According to DFT (r2SCAN), orthorhombic Mg5Cu3 (space group No. 65) has a density of states within about 0.2 eV of the Fermi level of 0.280 states/eV per atom.

According to WC, monoclinic Mo3Ag (space group No. 10) has a density of states within about 0.2 eV of the Fermi level of 0.811 states/eV per atom and a mean Fermi velocity of 3.867 10⁵ m/s.

At the DFT (PBEsol) level, Hf2CSi (space group P63/mmc) (remark: without LO-TO splitting) shows a highest zone-center phonon of 596 cm⁻¹.

At the vdW-DF2 level, rhombohedral nickel stannate (space group No. 148) (-2.25% uniaxial deformation along [11-20]) shows a largest spin moment on one atom of 1.587 μB, an energy relative to the unstrained cell of 4.699 meV/atom and a uniaxial stress, positive in tension of -3.813 GPa.

According to DFT (r2SCAN), Ga5As2Sb3 (space group Imm2) (on the lattice of In5As2Sb3) has a density of states within about 0.2 eV of the Fermi level of 0.028 states/eV per atom.

At the PET-MAD-S 1.6+D3(BJ) (machine-learned potential) level, tetragonal GaAlPSb (space group No. 115) (pressurized to 3 GPa) shows a volume of 23 Å³ per atom.

At the DFT (r2SCAN) level, trigonal Li3ScAs2 (space group No. 164) shows a bulk modulus of 61 GPa.

According to DFT-LDA, LiNaMoSe4 (space group I-4) (remark: doubtful: it relaxed to a cell whose proportions differ from the given one's by over 8%) has a formation energy of -0.5 eV per atom.

According to HSE12s+SOC, hexagonal LuCuGe (space group No. 194) (using the LuCuSi cell parameters) has a theoretical band gap of 0.0 eV.

At the DFT (PBEsol) level, cubic BaPbMo2O6 (space group No. 225) shows a volume of 13 Å³ per atom.

According to DFT (r2SCAN), orthorhombic TaZrC2 (space group No. 59) has a formation energy of -0.9 eV per atom.

According to DFT (r2SCAN), orthorhombic MgSb2 (space group No. 33) has a mean electronic relative permittivity of 9.003 and a long-wavelength refractive index (mean over directions) of 3.001.

According to DFT (r2SCAN), chalcopyrite AgTlSe2 (biaxially strained by -1.5% in the (100) plane) has a lowest optical phonon at the zone centre (negative if imaginary) of 21.37 cm⁻¹.

At the DFT (PBEsol) level, hexagonal TiNbWN3 (space group No. 174) (remark: without LO-TO splitting) shows a highest zone-center phonon of 597 cm⁻¹.

According to hybrid DFT (HSE06), Ba2CaWO6 (space group Fm-3m) has a theoretical smallest direct gap of 4.365 eV. When Ba2CaWO6 (I4/m) is measured, the band gap is 3.6 eV (powder, diffuse reflectance).

According to vdW-DF2, monoclinic Ca2PbI6 (space group No. 12) has a formation energy of -1.8 eV per atom.

According to hybrid DFT (HSE06), hexagonal RbAgS (space group No. 187) (remark: doubtful: it includes the strain energy of another functional's geometry) has a formation energy of -0.7 eV per atom.

At the MS1 level, orthorhombic KZnAuSe2 (space group No. 67) shows a formation energy of -0.7 eV per atom.

According to PET-OMat-S (machine-learned potential), Ru4CuAl5 (space group P4/mmm) has a bulk modulus of 173 GPa.

At the DFT (r2SCAN) level, tetragonal Ti3V3C5N (space group No. 123) shows a lattice constant a of 2.990 Å, a lattice constant c of 12.64 Å, a density of 5.444 g/cm³ and a mean distance to the nearest neighbour of 2.100 Å.

According to DFT (r2SCAN), VWCN (space group R-3m) has a density of states within about 0.2 eV of the Fermi level of 0.504 states/eV per atom.

At the N12 level, monoclinic La8Se3S9 (space group No. 6) shows a theoretical band gap of 1.0 eV.

According to SevenNet-0 (machine-learned potential), monoclinic La3NOS2 (space group No. 12) has a volume of 23 Å³ per atom.

According to HSEsol, cubic ZrAuIn (space group No. 216) has a theoretical band gap of 0.7 eV.